Calculated properties

Crystal	Space group	Functional	Calculated band gap [eV]	experiment
tetragonal ZnGeP2	P-4m2	HSE	0.9	ZnGeP2 (I-42d): band gap = 2.0 eV (single crystal, absorption edge and electroreflectance)
cubic Si17As12	F-43m	HSE	0.9	-
monoclinic NiPd8B	C2/m	GGA-PBEsol	0.0	-
trigonal LiMnOs3	P-3m1	r²SCAN	0.0	-
triclinic NaLi2Ti3H3F18	P1	GW (G₀W₀@r2SCAN)	9.2	-
tetragonal Mn3MoN4	I-42m	HSE	1.7	-
orthorhombic ZnGe3Sb2	Pmma	r2SCAN+rVV10	0.0	-
monoclinic Sc2SeS2	C2/c	HSE	2.3	-
monoclinic CuMn(CO3)2	C2/m	r2SCAN+U	1.5	-
triclinic In23C40F37	P-1	HSE	0.0	-
triclinic Tl2Te3O7	P-1	HSE	3.5	-
defect chalcopyrite CdGa2Te4	-	HSEsol	1.9	-